Computed values

DFT (LDA) gives the point defect Br_{Se} in skippenite (Bi₂Se₂Te) [R-3m] (1-in-14 replacement) (remark: doubtful) a substitution energy E_sub of -0.5 eV.
DFT (r2SCAN) predicts that Sn₂In₃NiY₃(10-10) [P-62m] (19.5 Å thick film) has a surface formation energy of 0.8 J/m².
hybrid DFT (HSE06) gives the point defect B_{Si} in wurtz-stannite Cu₂MgSiSe₄ (1-in-4 replacement) a substitution energy E_sub of 1.9 eV.
DFT (r2SCAN) gives InRh₂Ba [P6₃/mmc] a density of electronic states g(E) within roughly 0.2 eV on either side of the Fermi level of 0.712 states/eV per atom.
DFT (r2SCAN) gives the point defect F_{N} (next to 3 Hf, 2 Ti and 1 Zr) in Ti₂ZrHf₅N₄ [P1] (1-in-12 replacement) a ⟨d_NN⟩ (dopant site, 6-fold coordination) of 2.291 Å and a relative variation of the volume per atom of 0.798 %.
hybrid DFT (HSE06) gives the point defect Co_{Pd} in Al₁₁PdLa [C2/m] (1-in-4 replacement) a density of electronic states g(E) within roughly 0.4 eV on either side of the Fermi level of 0.371 states/eV per atom.
PET-MAD-S 1.6 (machine-learned potential) gives AlV₂TaNb₂ [C2/m] a Hill shear modulus of 68.62 GPa, a Young's modulus E in the Hill approximation of 178.7 GPa, a maximum zone-centre vibrational frequency of the computational cell of 455.9 cm-1, a mixing enthalpy with respect to R-3m Nb₂V₃Al and R-3m Nb₂Ta₃Al of -5.417 meV per atom, a Poisson's ratio from the Hill-averaged bulk and shear moduli of 0.302 and a longitudinal sound velocity v_l (polycrystalline) of 5.392 km s⁻¹.
PET-OMat-S (machine-learned potential) predicts that PdNi₄Ir₄ [I4/mmm] has a Hill shear modulus of 110.9 GPa, a Young's modulus E in the Hill approximation of 288.8 GPa, a c11 of 416.7 GPa, a c12 of 131.3 GPa, a c13 of 185.4 GPa and a c33 of 351.1 GPa.
BEEF-vdW gives Sc₄CSeS₂ [I4/mmm] an E_form of -1.5 eV per atom.
DFT (r2SCAN) gives Co₃La₃Sb(0001) [P6₃/m] (10.6 Å thick film) (remark: doubtful) a surface formation energy of 1.0 J/m².
HSE12s gives the point defect Hf_{Sc} in MnScAsO [P4/nmm] (1-in-8 replacement) a maximum site-projected spin moment of 4.103 μB.
PET-OMat-S (machine-learned potential) gives Sn substituting for Ga (site 2 of 4) in Ga4Al4As5Sb3 [P3m1] (1 in 12) a substitution energy E_sub of 0.7 eV.
PBEsol+D3 predicts that the point defect Bi_{Se} in ordered HgS₀.₅Se₀.₅ [I-42d] (1-in-10 replacement) has a theoretical HOMO-LUMO energy gap ΔE_HL of 0.000 eV.
DFT (r2SCAN) predicts that the point defect C_{O} (5-fold site) in Ru₂Ba₃KO₉ [P-3m1] (1-in-18 replacement) (remark: not the ground state) has a density of electronic states g(E) within roughly 0.4 eV on either side of the Fermi level of 0.264 states/eV per atom, a spin polarization near E_F of 92.68 %, a net spin magnetisation per cell of 8 μB and a maximum site-projected spin moment of 1.370 μB.
hybrid DFT (HSE06) gives a neutral Al vacancy in AgAlGeS4 [I-4] (35-atom cell) (remark: doubtful: the run may have ended in a false, metastable or unconverged electronic or spin state) a theoretical largest E_g near the Fermi energy of 3.086 eV and a theoretical HOMO-LUMO energy gap ΔE_HL of 0.000 eV.
DFT-PBEsol predicts that Mn4CrSe8 [R-3m] has a density of electronic states g(E) within roughly 0.4 eV on either side of the Fermi level of 0.564 states/eV per atom, a spin polarization near E_F of -17.71 % and a maximum site-projected spin moment of 3.889 μB.
hybrid DFT (HSE06) predicts that Ta substituting for Ca in cubic antiperovskite Ca3GeO [Pm-3m] (1 in 24) has a theoretical largest E_g near the Fermi energy of 0.303 eV, a theoretical HOMO-LUMO energy gap ΔE_HL of 0.303 eV, a net spin magnetisation per cell of 3 μB and a maximum site-projected spin moment of 1.440 μB. Measurements on Ca3GeO (Imma) find an optical gap of 0.8 eV (from a Tauc plot for a direct gap, at room temperature, by diffuse reflectance, on a pressed powder).
DFT (r2SCAN) predicts that the (100) surface of V8W [I4/mmm] (8.9 Å film) has a density of electronic states g(E) within roughly 0.2 eV on either side of the Fermi level of 1.103 states/eV per atom.
PET-OMat-S (machine-learned potential) predicts that MgBaS₂(100) [Pmmn] (12.5 Å thick film) has a surface formation energy of 0.5 J/m².
DFT-PBEsol predicts that the (100) surface of Y2ZnSn [P21/m] (11.2 Å film) has a surface formation energy of 1.3 J/m².
optB88-vdW gives ordered Mg₀.₂Zn₀.₈O [Immm] a theoretical largest E_g near the Fermi energy of 1.378 eV and a theoretical HOMO-LUMO energy gap ΔE_HL of 1.378 eV. Experimentally, Mg0.2Zn0.8O (alloy, wurtzite, P63mc) has an optical gap of 3.75 eV (film, 300 K, nominal composition, Mg fraction 0.1725 by EDX, Tauc plot of absorption).
hybrid DFT (HSE06) gives Zn₂Hg₂MgTe₅ [Imm2] an E_form of -0.6 eV per atom.
r2SCAN+rVV10 gives the (010) surface of Y2PdAuAl4 [Amm2] (10.9 Å film) a surface formation energy of 1.7 J/m².
hybrid DFT (HSE06) gives a film, in (100) orientation, of CuAuZr (film thickness ~8 Å) a density of electronic states g(E) within roughly 0.2 eV on either side of the Fermi level of 0.368 states/eV per atom.